{"formula": "cubic BaF₂", "xc": "PBEsol", "mean atomic volume [Å^3/atom]": 19.2, "expt.": "volume 19.86 Å³/atom (diffraction)"}
{"formula": "cubic Ca₂Ge", "case": "+1.5% (001) biaxial strain", "xc": "PET-OMat-S (machine-learned potential)", "mean atomic volume [Å^3/atom]": 32.0, "expt.": "unstrained Ca2Ge (P63mc): volume 31.39 Å³/atom (diffraction)"}
{"formula": "Ga₂AlBAs₄", "sg": "R3m, rhombohedral", "xc": "PBEsol", "mean atomic volume [Å^3/atom]": 20.5}
{"formula": "Ru₃NiCuAl₃", "sg": "Amm2, orthorhombic", "case": "+1% (001) biaxial strain", "xc": "PBE", "mean atomic volume [Å^3/atom]": 13.3}
{"formula": "tetrataenite (NiFe)", "xc": "PBE", "mean atomic volume [Å^3/atom]": 11.4, "expt.": "volume 11.49 Å³/atom (diffraction)"}
{"formula": "LiGeNbO₅", "sg": "Pnma, orthorhombic", "case": "uniaxially strained by -1% along [100]", "xc": "PBE", "mean atomic volume [Å^3/atom]": 12.6, "expt.": "unstrained LiGeNbO5 (Pnma): volume 12.18 Å³/atom (diffraction)"}
{"formula": "Pt₃PdGeSi₃", "sg": "Pm, monoclinic", "case": "uniaxially strained by -1.2% along [010]", "xc": "PET-OMat-S (machine-learned potential)", "mean atomic volume [Å^3/atom]": 15.6}
{"formula": "B₃NP₂", "sg": "P3m1, trigonal", "case": "uniaxially strained by -0.75% along [11-20]", "xc": "GFN1-xTB (tight binding)", "mean atomic volume [Å^3/atom]": 10.0}
{"formula": "Cu₂SSe", "sg": "P-6m2, hexagonal", "case": "external pressure of 4 GPa", "xc": "PBEsol", "mean atomic volume [Å^3/atom]": 14.8}
{"formula": "Y₂GaN₃", "sg": "I4/mmm, tetragonal", "xc": "PBEsol", "mean atomic volume [Å^3/atom]": 13.1}
{"formula": "FeMnNi", "sg": "I4mm, tetragonal", "xc": "PBE", "remark": "not the ground state", "mean atomic volume [Å^3/atom]": 11.1}
{"formula": "wurtzite HgS", "xc": "PBEsol", "mean atomic volume [Å^3/atom]": 26.0, "expt.": "HgS (F-43m): volume 25.05 Å³/atom (diffraction)"}
{"formula": "Ag2PbSnTe4", "sg": "I-4", "case": "+0.8% biaxial strain in the (001) plane", "xc": "PBE", "mean atomic volume [Å^3/atom]": 38.6}
{"formula": "Gd6CdSi2Te14", "sg": "P3", "xc": "PBE+U", "mean atomic volume [Å^3/atom]": 31.0}
{"formula": "Ru2Nb3C2N3", "sg": "Amm2", "xc": "SevenNet-0 (machine-learned potential)", "mean atomic volume [Å^3/atom]": 10.7}
{"formula": "CdZn2Se3", "sg": "P3m1", "xc": "PBE", "mean atomic volume [Å^3/atom]": 25.6}